LiCoOSe (space group R3m), at 1.5 GPa by PBEsol → volume 12.0 Å^3/atom
MnSSe, atomically thin sheet by PBE → net spin moment 0.96 Bohr magnetons per atom
magnesium germanium nitride (MgGeN2) (space group P3m1) by PBE (remark: without LO-TO splitting) → ω_max(Γ) 791 cm-1
high-temperature clinoenstatite (MgSiO3) (space group C2/c), +0.5% uniaxial strain along [100] by rigid-ion Morse (force field) → volume 11.1 Å^3/atom [experiment: unstrained MgSiO3 (Pbca): volume 10.40 Å³/atom (diffraction)]
ordered Mg0.25Cd0.125Zn0.625O (space group Cm) by r²SCAN → minimum distance from O to its nearest neighbors 1.933 Å, longest O–neighbour distance in the first coordination sphere 2.205 Å
Cd2HgSTe2 (space group Imm2), -0.8% uniaxial strain parallel to [001] by r²SCAN → longest Te–neighbour distance in the first coordination sphere 2.821 Å, avg. transverse strain ε_T 0.323 %
SnPtSe2S2, sheet, +4.5% biaxial strain in its plane by MACE-MPA-0+D3(BJ) (machine-learned potential) → E(ε) − E(0) 43.92 meV atom⁻¹, mean in-plane 2D stress (positive = tensile) 3.643 N/m
zinc(II) selenide (ZnSe) by PBEsol → volume 22.3 Å^3/atom [experiment: volume 22.76 Å³/atom (diffraction)]
ZrTi2MoN4 (space group R3m), +3.38% shear strain between [0001] and [1-100] by PBE → density of states N(E) averaged over approximately E_F ± 0.2 eV 0.465 states/eV per atom, E(ε) − E(0) 6.984 meV atom⁻¹, stress in shear 6.351 GPa
Ti2Ga (space group P63/mmc) by PBE (remark: without LO-TO splitting) → ω_max(Γ) 296 cm-1
ordered Sn0.25Si0.75 (space group P3m1) by GFN1-xTB (tight binding) → elastic stiffness constant C44 23.53 GPa, ν_H 0.317, Vickers hardness predicted by an empirical model 4.659 GPa, v_L (polycrystal) 5.739 km/s, speed of sound (shear waves, polycrystal) 2.972 km/s, Debye temperature from elastic constants 342.8 K
CsLiMoO4 (space group I-4) by LDA → computed energy band gap 4.64 eV [experiment: CsLiMoO4 (F-43m): optical gap 4.2 eV (single crystal, optical absorption edge)]
AuAlO3 (space group C2/c) by PBE → hole eff. mass (directional harmonic avg.) 1.787 m_0
Ag3BS3 (space group R-3c) by PBE → enthalpy of formation -0.16 eV atom⁻¹
rutile titania, -1.2% equibiaxial strain in (001) by HSE03 → computed energy band gap 3.12 eV [experiment: unstrained TiO2 (rutile, P42/mnm): band gap 3.03 eV]
NbMoS4 (space group P-6m2) by GFN1-xTB (tight binding) → volume 17.0 Å^3/atom
Co2NiGaN (space group P4/mmm) by PBEsol → enthalpy of formation -0.25 eV atom⁻¹
TaVMoSi6 (space group P2) by PET-OMat-S (machine-learned potential) → volume 13.7 Å^3/atom
ordered Sc0.375Al0.625N (space group Cm) by PBE → hole eff. mass (directional harmonic avg.) 2.646 m_0
EuPtGe3 (space group I4mm) by PBEsol (remark: doubtful) → density of states N(E) averaged over approximately E_F ± 0.2 eV 0.602 states/eV per atom, spin polarization ratio near the Fermi energy 44.19 %
cubic zinc fluorozirconate by PBE → G_VRH 29.07 GPa, VRH Young's modulus 77.68 GPa, elastic stiffness constant C11 161.6 GPa, elastic stiffness constant C12 37.45 GPa, elastic stiffness constant C44 16.53 GPa
TaTiC2 (space group R-3m), +1.2% uniaxial strain parallel to [1-100] by PET-OMAD-S (machine-learned potential) → E(ε) − E(0) 1.674 meV atom⁻¹, σ_uniaxial (tensile > 0) 4.295 GPa
tetragonal zirconium oxide, -3% equibiaxial strain in (100) by RPBE → average electron effective mass 0.80 m_0
sodium ferrite (NaFeO2) (space group C2/m) by PBEsol → net spin moment 0.00 Bohr magnetons per atom [experiment: NaFeO2 (R-3m): saturation moment per atom 1.25 μB (in a saturating field, pulsed-field magnetization to 25 T)]
SrRu2TiO6 (space group P4/mmm) by LAK → net spin moment 0.32 Bohr magnetons per atom
Ba2HfPbO6 (space group P4/mmm) by LDA → Debye temperature from elastic constants 440.9 K
alpha-cesium tin triiodide by PBE+D3+SOC (remark: doubtful: the gap is so narrow that the bands may be crossed or inverted) → computed energy band gap 0.05 eV
Ni3Pb2S2 (space group R-3m) by r²SCAN → enthalpy of formation -0.39 eV atom⁻¹
HfMoO5 (space group Pm) by PBE (remark: doubtful) → average electron effective mass 0.78 m_0
ordered SrZr0.5Ti0.5O3 (space group Pmm2) by PBEsol (remark: doubtful) → average electron effective mass 0.84 m_0
ordered ScVGe0.5Si0.5 (space group P4mm) by PET-OMat-S (machine-learned potential) → enthalpy of formation -0.63 eV atom⁻¹
Sn2CGe (space group P-4m2), at a pressure of 6 GPa by PBEsol → lowest zone-centre optic mode frequency (negative when imaginary) 58.34 cm-1